- tetragonal RuPdP (space group P4/nmm): DFT-PBEsol volume per atom 14.3 Å^3/atom
- CaCoMnGe2 (space group I-4m2), +1.5% biaxial strain in the (001) plane: DFT-r2SCAN volume per atom 18.0 Å^3/atom
- triclinic AlBr₂I (space group P-1), under an applied pressure of 2 GPa: rVV10 volume per atom 31.0 Å^3/atom
- Be2Sn2PAs3 (space group C2), -1.5% biaxial strain in the (001) plane: rMS-RPBEl volume per atom 21.6 Å^3/atom
- NaRhF6 (space group R-3), -2.4% biaxial strain in the (0001) plane: DFT-r2SCAN volume per atom 13.7 Å^3/atom
- monoclinic Ba₃MoSe₆ (space group C2/m): DFT-PBEsol volume per atom 29.4 Å^3/atom
- rhombohedral Al₂B₅N₆P (space group R3m), (0001) plane strained biaxially by +1.5%: DFT-PBEsol volume per atom 8.1 Å^3/atom
- rhombohedral Ga₅P₂As₂Sb (space group R3m): SCAN+rVV10 volume per atom 22.7 Å^3/atom
- orthorhombic VSn₃O₈ (space group Immm): HSEsol volume per atom 11.2 Å^3/atom
- Ru2CoAl4 (space group R-3m), -2% uniaxial strain along [11-20]: DFT-r2SCAN volume per atom 14.0 Å^3/atom
- monoclinic Ti₃NbAl₂Ru₆ (space group C2/m): DFT-r2SCAN volume per atom 14.3 Å^3/atom
- AgAuSn (space group R-3m): DFT-PBEsol volume per atom 21.0 Å^3/atom
- Co2Si (space group Fm-3m): DFT-r2SCAN volume per atom 11.9 Å^3/atom; vs measured: Co2Si (Pnma): volume 10.89 Å³/atom (diffraction)
- hexagonal SrAg₅ (space group P6/mmm), (11-20) plane strained biaxially by +3%: optB88-vdW volume per atom 22.6 Å^3/atom; vs measured: unstrained SrAg5 (P6/mmm): volume 21.47 Å³/atom (diffraction)
- tetragonal ordered AlP₀.₈As₀.₂ (space group I-4), under an applied pressure of 1 GPa: PET-OMat-S (machine-learned potential) volume per atom 21.1 Å^3/atom
- triclinic Mg₂Cd₂Se₃S (space group P1): SCAN+rVV10 volume per atom 25.5 Å^3/atom
- cubic ordered Sn₀.₅Si₀.₅ (space group F-43m): PET-MAD-S 1.6 (machine-learned potential) volume per atom 27.4 Å^3/atom
- rhombohedral CrMo₃Ru₂ (space group R-3m), (11-20) plane strained biaxially by -2.4%: r²SCAN+SOC volume per atom 14.2 Å^3/atom
- orthorhombic YPdZn (space group Cmcm): r²SCAN+SOC volume per atom 19.4 Å^3/atom
- tetragonal SrPtSn (space group P4/nmm): DFT-HSE06 volume per atom 27.2 Å^3/atom; vs measured: SrPtSn (Pnma): volume 23.97 Å³/atom (diffraction)
- tetragonal TaGa₂Al₃ (space group P-4m2): DFT-PBEsol volume per atom 16.6 Å^3/atom
- monoclinic ordered GeS₁.₅Se₀.₅ (space group Pm), (100) plane strained biaxially by -2%: rVV10 volume per atom 20.8 Å^3/atom
- triclinic Ba₄SiGe₃O₁₂ (space group P1): DFT-PBEsol volume per atom 16.5 Å^3/atom
- PbSi3CGe3 (space group Pmm2): PET-MAD-S 1.6 (machine-learned potential) volume per atom 20.4 Å^3/atom
- tetragonal ordered Cd₀.₅Zn₀.₅Se (space group I-42d): Stillinger-Weber (force field) volume per atom 25.1 Å^3/atom
- BiSbSTeSe (space group Cm), +2% biaxial strain in the (100) plane: rVV10 volume per atom 30.9 Å^3/atom
- trigonal Sc₃Ru₂Rh (space group P-3m1): DFT (LDA) volume per atom 15.5 Å^3/atom
- monoclinic ordered PbS₀.₆Te₀.₄ (space group C2/m): DFT-r2SCAN volume per atom 29.8 Å^3/atom
- trigonal CsTiO₆Cl (space group P312), (0001) plane strained biaxially by +1.2%: PET-OMAD-S (machine-learned potential) volume per atom 15.5 Å^3/atom
- monoclinic LiNaZnS₂ (space group C2/c): DFT-HSE06 volume per atom 22.0 Å^3/atom
- triclinic YCuMo₂O₈ (space group P-1): DFT-PBEsol volume per atom 12.6 Å^3/atom; vs measured: YCuMo2O8 (Pbca): volume 14.91 Å³/atom (diffraction)
- orthorhombic AuAs (space group Cmcm): DFT (LDA) (remark: doubtful: it relaxed to a cell whose proportions differ from the given one's by over 8%) volume per atom 20.2 Å^3/atom